{"formula": "BaPdGe", "sg": "P213", "xc": "DFT-r2SCAN", "bulk modulus K [GPa]": 62}
{"formula": "Cu3SiTe4", "sg": "I-42m", "xc": "r²SCAN+rVV10", "bulk modulus K [GPa]": 64}
{"formula": "AlAs", "xc": "DFT-r2SCAN", "bulk modulus K [GPa]": 76, "lab value": "bulk modulus 77 GPa (zincblende)"}
{"formula": "Pt2Sn3", "sg": "P63/mmc", "xc": "DFT-r2SCAN", "bulk modulus K [GPa]": 119}
{"formula": "Sc8ZrTi9B36", "sg": "R-3m", "xc": "DFT-r2SCAN", "bulk modulus K [GPa]": 229}
{"formula": "HfZr4N6", "sg": "Cmcm", "xc": "DFT-PBEsol", "bulk modulus K [GPa]": 241}
{"formula": "K3AuTe", "sg": "Pnma", "xc": "DFT-r2SCAN", "bulk modulus K [GPa]": 14}
{"formula": "ZnHfF6", "sg": "R-3", "xc": "r²SCAN+rVV10", "bulk modulus K [GPa]": 25}
{"formula": "BiSc3Te2", "sg": "Cmcm", "xc": "DFT-PBEsol", "bulk modulus K [GPa]": 68}
{"formula": "K2Au3Pb", "sg": "Pmma", "xc": "DFT-r2SCAN", "bulk modulus K [GPa]": 33}
{"formula": "Mn31WN32", "sg": "I4/mmm", "xc": "DFT-r2SCAN", "bulk modulus K [GPa]": 200}
{"formula": "Ti4ON4", "sg": "I4/m", "xc": "r²SCAN+rVV10", "bulk modulus K [GPa]": 256}
{"formula": "HgZn2Te3", "sg": "Imm2", "xc": "r²SCAN+rVV10", "bulk modulus K [GPa]": 49}
{"formula": "MoGa15Ge4Sb8Te4", "sg": "P1", "xc": "r²SCAN+rVV10", "bulk modulus K [GPa]": 54}
{"formula": "La4CoIn", "sg": "C2/m", "xc": "DFT (LDA)", "bulk modulus K [GPa]": 46}
{"formula": "WNi", "sg": "P21/m", "xc": "DFT-r2SCAN", "bulk modulus K [GPa]": 283}
{"formula": "Mg2CrGa3", "sg": "Cmcm", "xc": "DFT-r2SCAN", "bulk modulus K [GPa]": 70}
{"formula": "Ni2Ta9S6", "sg": "P-62m", "xc": "r²SCAN+rVV10", "bulk modulus K [GPa]": 145}
{"formula": "Ca2NiOsO6", "sg": "P21/c", "xc": "DFT-r2SCAN", "bulk modulus K [GPa]": 160}
{"formula": "tetragonal LaC2", "xc": "DFT-r2SCAN", "bulk modulus K [GPa]": 97, "lab value": "bulk modulus 76.3 GPa (tetragonal CaC2-type, 300 K, synchrotron powder XRD in diamond anvil cell)"}
{"formula": "MgSnF6", "sg": "Fm-3m", "xc": "DFT-r2SCAN", "bulk modulus K [GPa]": 82}
{"formula": "SrLaNiO4", "sg": "I4mm", "xc": "DFT-r2SCAN", "bulk modulus K [GPa]": 151}
{"formula": "PtGeTe", "sg": "P213", "xc": "r²SCAN+rVV10", "bulk modulus K [GPa]": 127}
{"formula": "CaNi2Si3", "sg": "I4/mmm", "xc": "DFT-r2SCAN", "bulk modulus K [GPa]": 116}
{"formula": "Ag13Ga2", "sg": "P-1", "xc": "r²SCAN+rVV10", "bulk modulus K [GPa]": 110}
{"formula": "antiperovskite Mn3ZnN", "xc": "DFT-r2SCAN", "bulk modulus K [GPa]": 132}
{"formula": "AlSbO4", "sg": "Pbcn", "xc": "DFT-r2SCAN", "bulk modulus K [GPa]": 238}
{"formula": "FeGaAl", "sg": "I4mm", "xc": "DFT-r2SCAN", "bulk modulus K [GPa]": 123}
{"formula": "Nb2Mo", "sg": "I4/mmm", "xc": "DFT-r2SCAN", "bulk modulus K [GPa]": 203}
{"formula": "PtIn6Ge2O9", "sg": "Fm-3m", "xc": "DFT-r2SCAN", "bulk modulus K [GPa]": 140}
{"formula": "NaGdCl4", "sg": "P-1", "xc": "DFT-r2SCAN", "bulk modulus K [GPa]": 22}
{"formula": "Ir2Al", "sg": "Pnma", "xc": "DFT-r2SCAN", "bulk modulus K [GPa]": 280}